{"formula": "trigonal ScBN2", "sg": "No. 156", "xc": "HSEsol", "remark": "doubtful: the gap is so narrow that the bands may be crossed or inverted", "calculated smallest direct gap [eV]": 0.151}
{"formula": "rhombohedral AlInO3", "sg": "No. 161", "case": "-1.5% biaxial strain in the (0001) plane", "xc": "SCAN+rVV10", "calculated band gap [eV]": 3.2}
{"formula": "orthorhombic GaZr3C", "sg": "No. 63", "xc": "MACE-MPA-0 (machine-learned potential)", "energy of formation [eV/atom]": -0.7}
{"formula": "tetragonal Ir3Si", "sg": "No. 140", "xc": "DFT-r2SCAN", "volume [Å³/atom]": 14}
{"formula": "monoclinic GaAl2Ir3Sr3Ba3", "sg": "No. 8", "case": "-0.8% uniaxial strain along [010]", "xc": "DFT-r2SCAN", "longest distance from Al to its first shell of neighbours [Å]": 2.487, "mean transverse strain [%]": 0.249}
{"formula": "NiZn3", "sg": "I4/mmm", "xc": "DFT-r2SCAN", "volume [Å³/atom]": 13}
{"formula": "Pb5Sn2S7", "sg": "C2/m", "case": "at 2 GPa", "xc": "DFT-r2SCAN", "onset of strong absorption (10 per μm) [eV]": 1.450, "reflectance at 589 nm [%]": 45.12, "refractive index at 589 nm": 4.655, "extinction coefficient at 589 nm": 1.397, "refractive index at 193 nm": 0.890, "extinction coefficient at 193 nm": 1.776}
{"formula": "monoclinic In2Si2S5O", "sg": "No. 8", "xc": "DFT-HSE06", "density [g/cm³]": 3.771, "mean distance to the nearest neighbour [Å]": 2.077, "lattice constant a [Å]": 5.997, "lattice constant b [Å]": 10.70, "lattice constant c [Å]": 6.363, "β of the conventional cell [°]": 94.78}
{"formula": "monoclinic C6H3Cl3", "sg": "No. 15", "xc": "evGW@r2SCAN", "calculated smallest direct gap [eV]": 7.026}
{"formula": "orthorhombic Ru2CeCP", "sg": "No. 63", "case": "+1.5% biaxial strain in the (001) plane", "xc": "DFT-r2SCAN", "remark": "doubtful: the average over energy may be far from the value at the Fermi level itself, and can even change the other way", "density of states within about 0.2 eV of the Fermi level [states/eV per atom]": 1.089}
{"formula": "1T-hafnium diselenide", "case": "+3% uniaxial strain along [1-100]", "xc": "B1WC", "calculated smallest direct gap [eV]": 2.079, "experiment": "unstrained HfSe2 (1T, P-3m1): smallest direct gap 2.02 eV (reflectivity)"}
{"formula": "orthorhombic InRbTe", "sg": "No. 63", "xc": "PET-OMat-S (machine-learned potential)", "lowest optical phonon at the zone centre (negative if imaginary) [cm⁻¹]": 38.77}
{"formula": "Mo4GaSiC2", "sg": "P-6m2", "xc": "PET-MAD-S 1.6 (machine-learned potential)", "lowest optical phonon at the zone centre (negative if imaginary) [cm⁻¹]": 72.98}
{"formula": "rhombohedral CdLaPS", "sg": "No. 166", "case": "on the lattice of LaZnPS", "xc": "DFT-PBEsol", "mean distance to the nearest neighbour [Å]": 2.649, "mean distance from the Cd site to its 4 nearest neighbours [Å]": 2.635}
{"formula": "rhombohedral antimony telluride (Sb2Te3)", "sg": "No. 167", "xc": "DFT-PBEsol", "volume [Å³/atom]": 35, "experiment": "Sb2Te3 (R-3m): volume 31.97 Å³/atom (302 K, diffraction)"}
{"formula": "triclinic C7H10N2O2", "sg": "No. 2", "case": "at 4 GPa", "xc": "rVV10", "remark": "doubtful: the cell isn't fully relaxed", "volume [Å³/atom]": 7, "experiment": "C7H10N2O2 (P-1) at ambient pressure: volume 9.08 Å³/atom (diffraction)"}
{"formula": "tetragonal Li5PSe", "sg": "No. 123", "xc": "DFT-HSE06", "calculated band gap [eV]": 2.0}
{"formula": "RhPtCuAl3", "sg": "Pmm2", "xc": "optB88-vdW", "remark": "doubtful: it includes the strain energy of another functional's geometry", "energy of formation [eV/atom]": -0.3}
{"formula": "monoclinic C6H8N2", "sg": "No. 14", "case": "at 6 GPa", "xc": "DSH", "calculated band gap [eV]": 5.0}
{"formula": "rhombohedral Sn2HfSe6", "sg": "No. 148", "xc": "r2SCAN+D3(BJ)", "volume [Å³/atom]": 26}
{"formula": "hexagonal Al3PtTi2", "sg": "No. 194", "case": "+1% biaxial strain in the (0001) plane", "xc": "DFT-r2SCAN", "density of states within about 0.4 eV of the Fermi level [states/eV per atom]": 0.476, "spin polarisation near the Fermi level [%]": -15.43, "largest spin moment on one atom [μB]": 1.043}
{"formula": "tetragonal MoCu2Te4", "sg": "No. 121", "xc": "r2SCAN+rVV10", "volume [Å³/atom]": 28}
{"formula": "monoclinic C12H30I4N2", "sg": "No. 12", "case": "at 6 GPa", "xc": "DFT-PBEsol", "remark": "doubtful", "hole mass (harmonic mean over directions) [m_e]": 2.183}
{"formula": "tetragonal AgLa2LiO2Se2", "sg": "No. 115", "xc": "DFT-HSE06", "energy of formation [eV/atom]": -2.4}